First-principles data

When Hf2ZrVN4 (Pmmm) (on the lattice of Hf2ZrTiN4) is calculated with PBEsol, the calculated E_gap is 0.0 eV.
We ran PET-OMat-S (machine-learned potential) on intermetallic Ta8Cr (I4/mmm, No. 139) and found that its arithmetic mean of the Voigt and Reuss shear moduli is 39.67 GPa, its Hill-averaged Young's modulus is 111.3 GPa, its second-order elastic constant C11 is 253.7 GPa, its second-order elastic constant C12 is 155.5 GPa, its second-order elastic constant C13 is 162.4 GPa and its second-order elastic constant C33 is 258.6 GPa.
We ran LDA on BaSnAs (barium tin arsenide) (P21/m, No. 11) (remark: doubtful: it includes the strain energy of another functional's geometry) and found that its formation enthalpy is -0.7 eV/atom.
When intermetallic InSnBi (Pnma, No. 62) ((010)-plane biaxial strain: +1.5%) is calculated with HSE06, the electronic density of states near the Fermi level (within about 0.4 eV) is 0.487 states/eV per atom.
When FeHgO (C2/m) (spins alternating (010) planes) is calculated with r2SCAN (remark: doubtful: the cells may differ in a second way, such as a distortion that only some of them made, so their differences needn't come from the stated change), the electronic density of states near the Fermi level (within about 0.2 eV) is 0.236 states/eV per atom.
When La2Co4SiGeN2 (Amm2, No. 38) (treated as non-magnetic) is calculated with BEEF-vdW, the electronic density of states near the Fermi level (within about 0.4 eV) is 0.860 states/eV per atom.
When MgCuO2 (magnesium copper oxide) (I4mm, No. 107) is calculated with LDA, the lowest ω_opt(Γ) (< 0 if imaginary) is 121.3 cm⁻¹.
When Ti4Co3IrAs4 (P-43m) is calculated with PBEsol, the strong-absorption onset (α = 10 μm⁻¹) is 1.945 eV, the reflectance at 589 nm is 57.17 %, the refractive index at a wavelength of 589 nm is 6.872, the refractive index at a wavelength of 193 nm is 1.588 and the extinction coefficient k at 193 nm is 2.362.
When In4Al2PSb5 (P3m1) is calculated with PBEsol0, the calculated E_gap is 0.6 eV.
When body-centered cubic Ag (at 2 gigapascals) is calculated with PBEsol, the electronic density of states near the Fermi level (within about 0.2 eV) is 0.275 states/eV per atom, the avg. Fermi velocity vF is 13.85 10⁵ m/s, the second-order elastic constant C11 is 119.8 GPa, the second-order elastic constant C12 is 130.7 GPa and the second-order elastic constant C44 is 76.31 GPa.
When SnGe4Se3Te2 (I4mm, No. 107) is calculated with r2SCAN, the length of lattice vector a is 4.150 Å, the lattice parameter c is 30.08 Å, the mass per unit volume is 5.779 g/cc and the average distance from each atom to its closest neighbor is 2.681 Å.
When MgBi4O8 (magnesium bismuth oxide) (P-1, No. 2) is calculated with MACE-MPA-0 (machine-learned potential), the formation enthalpy is -1.5 eV/atom.
We ran MACE-MPA-0 (machine-learned potential) on intermetallic RhCo3Ni2Pt6 (I4/mmm, No. 139) and found that its mean atomic volume is 14 Å³/atom.
We ran PBEsol on brownmillerite Ba2In2O5 ((001)-plane biaxial strain: +0.5%) (remark: doubtful) and found that its hole conductivity effective mass (directional harmonic mean) is 0.709 m_0.
We ran r2SCAN on Sr2Ir4InGe3 (strontium iridium indium germanide) (P-4m2, No. 115) and found that its electronic density of states near the Fermi level (within about 0.2 eV) is 0.424 states/eV per atom.
We ran PBEsol on LiRhSe2 (lithium rhodium selenide) (R-3m, No. 166) and found that its lowest ω_opt(Γ) (< 0 if imaginary) is 144.0 cm⁻¹.
We ran vdW-DF2 on CdBe7S5Se3 (P3m1, No. 156) and found that its hole conductivity effective mass (directional harmonic mean) is 0.705 m_0 and its median energy of optical transitions is 6.888 eV.
When MoCo3Si2 (P4/mmm) (on the lattice of MoRu3Si2) is calculated with LDA, the magnetic moment is 0.2 μB/atom.
When PdRu6Sn4 (P3m1) is calculated with AM05+SOC, the magnetic moment is 0.0 μB/atom.
When double perovskite Sr2CuWO6 ((100)-plane biaxial strain: +0.75%) is calculated with r2SCAN, the calculated E_gap is 0.0 eV.
When C36H32O4 (P-1) (at 1 GPa) is calculated with PET-OMat-S+D3(BJ) (machine-learned potential), the mean atomic volume is 9 Å³/atom. Experiment gives C36H32O4 (P-1) at ambient pressure a volume of 9.75 Å³/atom (293 K, diffraction).
We ran r2SCAN on intermetallic Mg4Sc5Ni (P4/mmm, No. 123) (+2% strain along [001], no Poisson relaxation) and found that its average distance from each atom to its closest neighbor is 3.072 Å, its shortest center-to-vertex distance in the Sc coordination polyhedron is 2.728 Å and its longest Sc–X distance (X = first-shell neighbor) is 3.296 Å.
When Pd2FeCo (Imm2) (on the lattice of Mn2FeCo) is calculated with PBEsol, the orbital magnetic moment of the most magnetic element is 0.035 μ_B.
We ran LDA on Mg3Y4Co2 (P2/m) (+0.75% uniaxial strain along [100]) and found that its calculated E_gap is 0.0 eV.
When BaCuTe2 (P4/nmm) is calculated with rVV10 (remark: doubtful: it includes the strain energy of another functional's geometry), the formation enthalpy is -0.9 eV/atom.
When C6H10O6 (C2, No. 5) is calculated with SevenNet-l3i5+D3(BJ) (machine-learned potential) (remark: doubtful: it relaxed to a cell whose proportions differ from the given one's by over 8%), the mean atomic volume is 9 Å³/atom. Experiment gives C6H10O6 (C2) a volume of 9.23 Å³/atom (296 K, diffraction).
When Mn2RuC6N6 (P-31m, No. 162) is calculated with PBEsol, the largest local magnetic moment (spin contribution) is 4.310 μ_B.
We ran MACE-MPA-0 (machine-learned potential) on intermetallic Y3Ir (Cmcm, No. 63) and found that its formation enthalpy is -0.5 eV/atom.
We ran mTASK on WCl6 (tungsten chloride) (R-3, No. 148) ([1-100]–[11-20] shear strain: +4.5%) (remark: doubtful) and found that its hole conductivity effective mass (directional harmonic mean) is 3.970 m_0.
We ran PBEsol on intermetallic TaV7 (I4/mmm, No. 139) and found that its mean atomic volume is 14 Å³/atom.
We ran PET-OMat-S (machine-learned potential) on intermetallic Ni4RhAl5 (P4/mmm, No. 123) and found that its arithmetic mean of the Voigt and Reuss shear moduli is 77.51 GPa, its Hill-averaged Young's modulus is 200.8 GPa, its second-order elastic constant C11 is 224.9 GPa, its second-order elastic constant C12 is 128.8 GPa, its second-order elastic constant C13 is 138.0 GPa and its second-order elastic constant C33 is 213.1 GPa.
We ran r²SCAN+rVV10 on NbTi2SSe5 (P3m1) (+3% biaxial strain in the (0001) plane) and found that its electronic density of states near the Fermi level (within about 0.2 eV) is 0.461 states/eV per atom, its strain energy Es is 17.06 meV/atom and its mean in-plane stress (negative in compression) is 4.187 GPa.